compound & symmetry & method & remark & result & experiment \\
\hline
trigonal manganese(II) metavanadate (MnV$_2$O$_6$) & #162 & HSE & - & calculated E$_g$^dir 1.69 eV & MnV2O6 (C2/m): smallest direct gap = 1.44 eV (powder, diffuse reflectance) \\
rhombohedral KAtBr$_2$ & #166 & HSE & - & calculated E$_g$^dir 2.59 eV; calculated band gap with SOC 2.04 eV; calculated smallest direct gap including spin–orbit coupling (SOC) 2.16 eV & - \\
orthorhombic CdInBr$_3$ & #62 & HSE & - & calculated E$_g$^dir 2.91 eV; calculated band gap with SOC 2.64 eV & - \\
LiV2O6H & C2/c & r²SCAN & - & calculated E$_g$^dir 3.34 eV & - \\
Tl3AmS3 & P21/m & HSE & - & calculated E$_g$^dir 1.55 eV & - \\
monoclinic MgFe$_3$(P$_2$O$_7$)$_2$ & #14 & HSE & - & calculated E$_g$^dir 3.95 eV & - \\
monoclinic RbCaCdBr$_5$ & #15 & HSE & - & calculated E$_g$^dir 4.59 eV; calculated band gap with SOC 4.47 eV; calculated smallest direct gap including spin–orbit coupling (SOC) 4.47 eV & - \\
Na3LaAc2S6 & C2/m & HSE & - & calculated E$_g$^dir 3.64 eV; calculated band gap with SOC 3.49 eV; calculated smallest direct gap including spin–orbit coupling (SOC) 3.62 eV & - \\
orthorhombic TaCoSr₃O₇ & Aea2 & HSE & - & calculated E$_g$^dir 2.95 eV; calculated band gap with SOC 2.44 eV & - \\
rhombohedral PbPa$_2$O$_7$ & #166 & HSE & - & calculated E$_g$^dir 2.47 eV; calculated band gap with SOC 1.85 eV; calculated smallest direct gap including spin–orbit coupling (SOC) 2.41 eV & - \\
LiGaW2O8 & P2/c & HSE & - & calculated E$_g$^dir 4.75 eV; calculated band gap with SOC 4.70 eV; calculated smallest direct gap including spin–orbit coupling (SOC) 4.74 eV & - \\
rhombohedral KU(BO$_3$)$_2$ & #148 & HSE & - & calculated E$_g$^dir 3.85 eV & - \\
monoclinic Na$_2$Pb$_3$NpS$_6$ & #12 & HSE & - & calculated E$_g$^dir 2.25 eV & - \\
orthorhombic ordered AgTe$_{0.5}$S$_{1.5}$ & #36 & HSE & - & calculated E$_g$^dir 2.54 eV; calculated band gap with SOC 2.21 eV; calculated smallest direct gap including spin–orbit coupling (SOC) 2.45 eV & - \\
monoclinic C$_9$H$_{14}$N$_2$O$_6$ & #4 & HSE & - & calculated E$_g$^dir 5.75 eV; calculated band gap with SOC 5.75 eV & - \\
monoclinic Ag$_7$TaS$_6$ & #8 & HSE & - & calculated E$_g$^dir 2.08 eV; calculated band gap with SOC 1.65 eV; calculated smallest direct gap including spin–orbit coupling (SOC) 2.07 eV & - \\
trigonal SrZn$_2$As$_2$ & #164 & HSE & - & calculated E$_g$^dir 1.15 eV; calculated band gap with SOC 1.06 eV & - \\
Sr3Sn2VO9 & C2/m & HSE & - & calculated E$_g$^dir 3.05 eV; calculated band gap with SOC 3.00 eV & - \\
trigonal BiCoPdO$_6$ & #163 & HSE & - & calculated E$_g$^dir 0.88 eV; calculated band gap with SOC 0.77 eV; calculated smallest direct gap including spin–orbit coupling (SOC) 0.92 eV & - \\
β-calcium tetrahydroborate & #84 & HSE & - & calculated E$_g$^dir 6.75 eV; calculated band gap with SOC 6.58 eV & - \\
tetragonal La$_2$MgN$_2$I$_2$ & #139 & HSE & - & calculated E$_g$^dir 1.90 eV; calculated band gap with SOC 1.34 eV; calculated smallest direct gap including spin–orbit coupling (SOC) 1.86 eV & - \\
PrGa3(BO3)4 & R32 & HSE & 4f levels left out & calculated E$_g$^dir 6.77 eV & - \\
InSb2O4Cl & P4/mmm & HSE & - & calculated E$_g$^dir 2.68 eV; calculated band gap with SOC 1.95 eV; calculated smallest direct gap including spin–orbit coupling (SOC) 2.64 eV & - \\
orthorhombic C$_3$F$_4$ & #60 & HSE & - & calculated E$_g$^dir 6.75 eV; calculated band gap with SOC 6.65 eV & - \\